Compound, Space group, Case, Theory, Remark, Result, expt.
Na2BeSnP2, P3m1, -, SevenNet-l3i5 (machine-learned potential), -, elastic stiffness constant C44 8.99 GPa; VRH Poisson's ratio 0.299, -
Ga5Al2As3Sb4, "R3m, rhombohedral", -, PET-OMat-S (machine-learned potential), -, elastic stiffness constant C44 28.30 GPa; VRH Poisson's ratio 0.247; estimated Vickers hardness (empirical correlation) 4.689 GPa; isotropic aggregate VP 4.368 km s⁻¹; transverse wave speed cT in a polycrystalline solid 2.532 km s⁻¹; elastic Debye temperature θD 277.9 K, -
FeIrNi6, P4/mmm, -, r²SCAN, doubtful, elastic stiffness constant C44 125.3 GPa; mL (most magnetic element) 0.044 μ_B; VRH Poisson's ratio 0.317; isotropic aggregate VP 5.623 km s⁻¹; transverse wave speed cT in a polycrystalline solid 2.909 km s⁻¹; elastic Debye temperature θD 432.0 K, -
CdHgZn3S5, "R3m, rhombohedral", -, MACE-MPA-0 (machine-learned potential), -, elastic stiffness constant C44 18.00 GPa; VRH Poisson's ratio 0.334; isotropic aggregate VP 4.252 km s⁻¹; transverse wave speed cT in a polycrystalline solid 2.123 km s⁻¹; elastic Debye temperature θD 250.6 K, -
Ba3Ga2O6, "I4/mmm, tetragonal", -, SevenNet-l3i5+D3(BJ) (machine-learned potential), -, elastic stiffness constant C44 41.81 GPa; VRH Poisson's ratio 0.301; isotropic aggregate VP 5.069 km s⁻¹; transverse wave speed cT in a polycrystalline solid 2.705 km s⁻¹; elastic Debye temperature θD 358.8 K, -
InMgSb, "R3m, rhombohedral", -, PET-OMAD-S (machine-learned potential), -, elastic stiffness constant C44 18.21 GPa; VRH Poisson's ratio 0.346; isotropic aggregate VP 3.193 km s⁻¹; transverse wave speed cT in a polycrystalline solid 1.548 km s⁻¹; elastic Debye temperature θD 173.0 K, -
Au4CuSn4, "I-42m, tetragonal", -, MACE-MPA-0 (machine-learned potential), -, elastic stiffness constant C44 5.73 GPa; VRH Poisson's ratio 0.432; isotropic aggregate VP 2.667 km s⁻¹; transverse wave speed cT in a polycrystalline solid 0.921 km s⁻¹; elastic Debye temperature θD 109.9 K, -
Ra4SrTe5, "R-3m, rhombohedral", -, PET-MAD-S 1.6 (machine-learned potential), -, elastic stiffness constant C44 20.30 GPa; VRH Poisson's ratio 0.273; isotropic aggregate VP 2.745 km s⁻¹; transverse wave speed cT in a polycrystalline solid 1.534 km s⁻¹; elastic Debye temperature θD 142.2 K, -
Hf6Bi2As, P-62m, -, PET-OMat-S (machine-learned potential), -, elastic stiffness constant C44 59.64 GPa; VRH Poisson's ratio 0.380; isotropic aggregate VP 3.290 km s⁻¹; transverse wave speed cT in a polycrystalline solid 1.447 km s⁻¹; elastic Debye temperature θD 173.5 K, -
ZrTiV3Ir, "R3m, rhombohedral", -, PET-OMat-S (machine-learned potential), -, elastic stiffness constant C44 59.53 GPa; VRH Poisson's ratio 0.359; isotropic aggregate VP 5.341 km s⁻¹; transverse wave speed cT in a polycrystalline solid 2.502 km s⁻¹; elastic Debye temperature θD 333.9 K, -
Mg2Y3Al, "P-3m1, trigonal", -, SevenNet-l3i5 (machine-learned potential), -, elastic stiffness constant C44 12.99 GPa; VRH Poisson's ratio 0.357; isotropic aggregate VP 4.353 km s⁻¹; transverse wave speed cT in a polycrystalline solid 2.053 km s⁻¹; elastic Debye temperature θD 232.5 K, -
YHfPt2, "P4/mmm, tetragonal", -, PET-OMAD-S (machine-learned potential), -, elastic stiffness constant C44 32.74 GPa; VRH Poisson's ratio 0.363; isotropic aggregate VP 3.648 km s⁻¹; transverse wave speed cT in a polycrystalline solid 1.691 km s⁻¹; elastic Debye temperature θD 211.1 K, -
Mn7InN2, "P4/mmm, tetragonal", -, MACE-MPA-0 (machine-learned potential), -, elastic stiffness constant C44 78.24 GPa; VRH Poisson's ratio 0.254; isotropic aggregate VP 5.577 km s⁻¹; transverse wave speed cT in a polycrystalline solid 3.203 km s⁻¹; elastic Debye temperature θD 470.5 K, -
CsMgIrCl6, "P312, trigonal", -, SevenNet-l3i5+D3(BJ) (machine-learned potential), -, elastic stiffness constant C44 5.35 GPa; VRH Poisson's ratio 0.360; isotropic aggregate VP 3.075 km s⁻¹; transverse wave speed cT in a polycrystalline solid 1.437 km s⁻¹; elastic Debye temperature θD 156.6 K, -
NbV4Au5, "P4/mmm, tetragonal", -, PET-OMat-S (machine-learned potential), -, elastic stiffness constant C44 93.55 GPa; VRH Poisson's ratio 0.370; isotropic aggregate VP 3.899 km s⁻¹; transverse wave speed cT in a polycrystalline solid 1.769 km s⁻¹; elastic Debye temperature θD 234.9 K, -
Hf3GeN2, "P63/mmc, hexagonal", -, MACE-MPA-0 (machine-learned potential), -, elastic stiffness constant C44 118.5 GPa; VRH Poisson's ratio 0.296; isotropic aggregate VP 5.022 km s⁻¹; transverse wave speed cT in a polycrystalline solid 2.704 km s⁻¹; elastic Debye temperature θD 372.2 K, -
Ru2NiCuAl2, P4mm, -, MACE-MPA-0 (machine-learned potential), -, elastic stiffness constant C44 112.2 GPa; VRH Poisson's ratio 0.292; isotropic aggregate VP 6.116 km s⁻¹; transverse wave speed cT in a polycrystalline solid 3.315 km s⁻¹; elastic Debye temperature θD 469.5 K, -
Li2CaMgF6, "R3, rhombohedral", -, SevenNet-l3i5 (machine-learned potential), -, elastic stiffness constant C44 32.89 GPa; VRH Poisson's ratio 0.248; isotropic aggregate VP 5.805 km s⁻¹; transverse wave speed cT in a polycrystalline solid 3.362 km s⁻¹; elastic Debye temperature θD 490.1 K, -
SiW2AlC2, "P63/mmc, hexagonal", -, SevenNet-l3i5 (machine-learned potential), -, elastic stiffness constant C44 37.99 GPa; VRH Poisson's ratio 0.443; isotropic aggregate VP 5.560 km s⁻¹; transverse wave speed cT in a polycrystalline solid 1.778 km s⁻¹; elastic Debye temperature θD 264.4 K, -
CdHg2Zn2Se5, "R3m, rhombohedral", -, PET-OMat-S (machine-learned potential), -, elastic stiffness constant C44 16.36 GPa; VRH Poisson's ratio 0.330; isotropic aggregate VP 3.358 km s⁻¹; transverse wave speed cT in a polycrystalline solid 1.693 km s⁻¹; elastic Debye temperature θD 186.8 K, -
ordered Cs0.75K0.25F, "R3m, rhombohedral", -, SevenNet-l3i5 (machine-learned potential), -, elastic stiffness constant C44 8.17 GPa; VRH Poisson's ratio 0.284; isotropic aggregate VP 2.689 km s⁻¹; transverse wave speed cT in a polycrystalline solid 1.478 km s⁻¹; elastic Debye temperature θD 162.8 K, -
PdCuSn4, P4/mmm, -, PET-OMAD-S (machine-learned potential), -, elastic stiffness constant C44 11.71 GPa; VRH Poisson's ratio 0.405; isotropic aggregate VP 3.514 km s⁻¹; transverse wave speed cT in a polycrystalline solid 1.406 km s⁻¹; elastic Debye temperature θD 169.2 K, -
Sn2SiGeO8, "I-4m2, tetragonal", -, SevenNet-l3i5+D3(BJ) (machine-learned potential), -, elastic stiffness constant C44 76.07 GPa; VRH Poisson's ratio 0.309; isotropic aggregate VP 7.265 km s⁻¹; transverse wave speed cT in a polycrystalline solid 3.820 km s⁻¹; elastic Debye temperature θD 567.3 K, -
Sr4PbSe5, "I4/mmm, tetragonal", -, SevenNet-l3i5 (machine-learned potential), -, elastic stiffness constant C44 14.30 GPa; VRH Poisson's ratio 0.285; isotropic aggregate VP 3.686 km s⁻¹; transverse wave speed cT in a polycrystalline solid 2.019 km s⁻¹; elastic Debye temperature θD 213.2 K, -
MnTiSb2, P-3m1, on the lattice of MnHfSb2, PET-OMat-S (machine-learned potential), -, elastic stiffness constant C44 61.00 GPa; VRH Poisson's ratio 0.159; isotropic aggregate VP 3.867 km s⁻¹; transverse wave speed cT in a polycrystalline solid 2.463 km s⁻¹; elastic Debye temperature θD 286.4 K, -
vanadium(III) nitride (VN), "I41md, tetragonal", -, optB86b-vdW, -, elastic stiffness constant C44 254.2 GPa; VRH Poisson's ratio 0.181; isotropic aggregate VP 10.69 km s⁻¹; transverse wave speed cT in a polycrystalline solid 6.674 km s⁻¹; elastic Debye temperature θD 1073 K, "VN (B1, Fm-3m): Debye temperature 420 K (calorimetric, computed per mole of metal atoms, not per mole of all atoms, low-temperature specific heat); VN (Fm-3m): Poisson's ratio 0.256 (film, VRH average of measured elastic constants)"
Ni5AlAs, P4/mmm, -, PET-OMat-S (machine-learned potential), -, elastic stiffness constant C44 106.0 GPa; VRH Poisson's ratio 0.311; isotropic aggregate VP 5.924 km s⁻¹; transverse wave speed cT in a polycrystalline solid 3.103 km s⁻¹; elastic Debye temperature θD 449.4 K, -
Fe2Ni9Cu, P4/mmm, -, PET-OMat-S (machine-learned potential), -, elastic stiffness constant C44 130.2 GPa; VRH Poisson's ratio 0.283; isotropic aggregate VP 5.843 km s⁻¹; transverse wave speed cT in a polycrystalline solid 3.216 km s⁻¹; elastic Debye temperature θD 480.1 K, -
Hf3V2C3N2, "I4/mmm, tetragonal", -, SevenNet-0 (machine-learned potential), -, elastic stiffness constant C44 79.16 GPa; VRH Poisson's ratio 0.323; isotropic aggregate VP 6.022 km s⁻¹; transverse wave speed cT in a polycrystalline solid 3.079 km s⁻¹; elastic Debye temperature θD 459.5 K, -
Mn4C3O, "R-3m, rhombohedral", -, MACE-MPA-0 (machine-learned potential), -, elastic stiffness constant C44 56.91 GPa; VRH Poisson's ratio 0.230; isotropic aggregate VP 5.477 km s⁻¹; transverse wave speed cT in a polycrystalline solid 3.245 km s⁻¹; elastic Debye temperature θD 507.1 K, -
RbPdF6, R-3m, -, SevenNet-l3i5 (machine-learned potential), -, elastic stiffness constant C44 2.43 GPa; VRH Poisson's ratio 0.348, -
TiZnIn2, "P4/mmm, tetragonal", -, SevenNet-l3i5 (machine-learned potential), -, elastic stiffness constant C44 14.93 GPa; VRH Poisson's ratio 0.407; isotropic aggregate VP 3.530 km s⁻¹; transverse wave speed cT in a polycrystalline solid 1.399 km s⁻¹; elastic Debye temperature θD 175.3 K, -